Computed values

ZnGeN2 in R3m, V(Ge)⁰ defect, 28-atom supercell; LAK; largest on-site spin moment: 0.878 μ_B
Ti2TaO6 in P42/mnm, (001) surface plane, 4.5 Å thick film; r²SCAN; largest on-site spin moment: 0.371 μ_B
CrAsTe in Pca21; LDA; largest on-site spin moment: 3.361 μ_B
AgCuF6 in R-3, (10-10) surface, 6.1 Å film; optPBE-vdW; largest on-site spin moment: 0.756 μ_B
Cu2MgSiS4 in Pmn21, Mo(Si) defect, substitution level 1/4; r²SCAN (remark: doubtful: two programs disagree under PBEsol); largest on-site spin moment: 1.283 μ_B
UMoB4 in Cmmm; PBEsol+SOC (remark: doubtful); largest on-site spin moment: 0.184 μ_B
NiMnF6 in R-3, (11-20) surface plane, 9.9 Å thick film; HSE06; largest on-site spin moment: 2.860 μ_B
ReCs3O4 in Imm2, As(O) defect (5-fold site), doped with 25% arsenic; HSEsol (remark: doubtful: differences from other cells or methods may come from unequal k-meshes, smearings or other settings); largest on-site spin moment: 0.416 μ_B
wolframite-type MoNiO4; SOGGA11; largest on-site spin moment: 1.552 μ_B [experiment: MoNiO4 (C2/m): ordered moment 1.62 μB (for Ni, 1.5 K, neutron powder diffraction)]
Fe3Sr2O3S2 in Pbam; HSE06; largest on-site spin moment: 3.489 μ_B [experiment: ordered moment 3.75 μB (for Fe, 2 K, neutron powder diffraction)]
Ni5Pd2Pt in Pmm2; r²SCAN; largest on-site spin moment: 0.931 μ_B
FeTa2K3O9 in P-3m1; TM; largest on-site spin moment: 2.158 μ_B
AgCuCr2SbS6 in C2; M05-2X; largest on-site spin moment: 3.138 μ_B
BaFe2P2O8 in R-3; LDA; largest on-site spin moment: 3.572 μ_B [experiment: ordered moment 5 μB (for Fe, powder neutron diffraction)]
MnTl2SiSe4 in I-42m; TASK (remark: not the ground state); largest on-site spin moment: 4.521 μ_B
V2NiO6 in C2/c; mBEEF; largest on-site spin moment: 1.675 μ_B
UAs2 in P4/nmm, (100) surface, 3.9 Å film; PBEsol; largest on-site spin moment: 0.000 μ_B
Cs2KCuF6 in Fm-3m; PBEsol; largest on-site spin moment: 1.121 μ_B
RhCs4O4 in C2/m, (010) surface plane, 6.6 Å thick film; r²SCAN+D3(BJ)-ATM; largest on-site spin moment: 1.430 μ_B
MnSrBaO4 in I4mm; TASK; largest on-site spin moment: 3.041 μ_B
FeLaO3 in R-3c; HSE06; largest on-site spin moment: 4.131 μ_B [experiment: FeLaO3 (orthorhombic perovskite, Pnma): ordered moment 4.6 μB (for Fe)]
NiO2, F substituting for O in a sheet, 1 in 24; PBEsol (remark: doubtful: differences from other cells or methods may come from unequal k-meshes, smearings or other settings); largest on-site spin moment: 0.220 μ_B
Cs4CrSe3S in Cm; r²SCAN; largest on-site spin moment: 2.212 μ_B; enthalpy of mixing ΔH_mix from the I-42m end members Cs4CrSe4 and Cs4CrS4: 0.358 meV atom⁻¹
Cd15MnAs32 in I222; r²SCAN; largest on-site spin moment: 4.481 μ_B